1. Na₃Cl₂Br (P6̄m2): PBEsol+D3 (remark: without LO-TO splitting) highest zone-center phonon 249 cm⁻¹
2. GaAlPSb (P222₁): PBEsol elastic Debye temperature 337.7 K, hole mass (harmonic mean over directions) 0.164 m_e
3. Pt₃TeSe₅ (P3m1), neutral v_Se (site 4 of 5), 36-site supercell, all Δμ = 0 relative to the elemental phases: SevenNet-0 (machine-learned potential) (remark: doubtful: it includes the strain energy of another functional's geometry) formation energy 0.5 eV
4. SnO2 (P3221), (0001) surface, 8.5 Å film: HSE06@PBE ionization energy 8.9 eV; vs expt.: SnO2 (P42/mnm): ionisation energy = 7.9 eV
5. Ta2Si3C5 (I-4m2): PBEsol formation energy 0.1 eV per atom
6. Co3PtSi4 (R3), Ga substituting for Co, 1 in 12: PBE (remark: doubtful: it includes the strain energy of another functional's geometry) substitution energy 3.2 eV
7. wurtzite ZnS(112̄0) surface, 3.8 Å thick film: GLLB-SC calculated smallest direct gap 5.423 eV; vs expt.: bulk ZnS (2H, P63mc): band gap = 3.91 eV (2 K, gap at Gamma)
8. TiCoCuAl(110) surface (P4mm), 7.9 Å thick film: PBEsol density of states within about 0.2 eV of the Fermi level 0.733 states/eV per atom
9. ZrO₂ (P4₂/nmc), Sc_Zr, substitution level 1/8: PBE calculated widest gap near the Fermi level 3.948 eV, calculated gap between filled and empty levels 0.000 eV; vs expt.: undoped ZrO2 (tetragonal, P42/nmc): band gap = 5.8 eV
10. HfTiN (Cmmm), (100) surface, 10.4 Å film: PBEsol surface energy 2.3 J/m²
11. Ta2AsP (Imm2), (010) surface, 5.1 Å film: PBEsol mean distance to the nearest neighbour 2.506 Å, distance between the film's outermost nuclei 3.381 Å, shortest distance between two atoms 2.446 Å
12. InGaAsSb (R3m), (11-20) surface, 6.4 Å film: LDA electron affinity 5.0 eV
13. GeBi₂Se₂Te₂ (R3m), neutral Te_Se (6-fold site), supercell of 28 atoms: rev-vdW-DF2 mean outward shift of the defect site's first shell of neighbours 0.094 Å, largest shift of a host atom 0.169 Å
14. ordered Hf₀.₂₅Zr₀.₇₅ (P6̄m2): SevenNet-0 (machine-learned potential) lowest optical phonon at the zone centre (negative if imaginary) 40.23 cm⁻¹
15. 1:2 ordered perovskite Ba₃MgNb₂O₉, neutral v_O (next to 2 Nb), 30-site supercell, all Δμ = 0 relative to the elemental phases: LDA (remark: doubtful: it includes the strain energy of another functional's geometry) formation energy 6.9 eV
16. 4H-GaSe, two-dimensional crystal, 4 layers thick: LDA calculated smallest direct gap 0.952 eV; vs expt.: GaSe (P63mc): band gap = 2.3 eV (film, 3 layers, 77 K, scanning tunnelling spectroscopy)
17. ordered In₀.₆Al₀.₄P(112̄0) surface (R3m), 6.1 Å thick film: AM05 (remark: doubtful: it includes the strain energy of another functional's geometry) surface energy 0.8 J/m²
18. Sr2HfTiO6 (I4/m), (100) surface, 5.7 Å film: PBE electron affinity 1.8 eV
19. calcite (CaCO₃): PBE+D3 volume 12 Å³ per atom; vs expt.: volume = 12.22 Å³/atom (diffraction)
20. Sr₂ZrTiO₆ (I4/m): PBE calculated smallest direct gap 2.714 eV
21. TaNbP4 (Cm), (010) surface, 6.5 Å film: PBEsol surface energy 2.1 J/m²
22. Ti2GaSi (Pmc21), (010) surface, 15.3 Å film: SevenNet-l3i5 (machine-learned potential) surface energy 1.9 J/m²
23. 2H-WSSe (P6₃mc): PBE+D3(BJ) volume 19 Å³ per atom
24. Lu2Si4TaNbO16 (P-4m2), neutral Si vacancy (site 1 of 3), 24-atom cell: HSE06@PBE calculated widest gap near the Fermi level 2.631 eV, calculated gap between filled and empty levels 2.561 eV, net spin moment of the cell 2 μB, largest spin moment on one atom 0.632 μB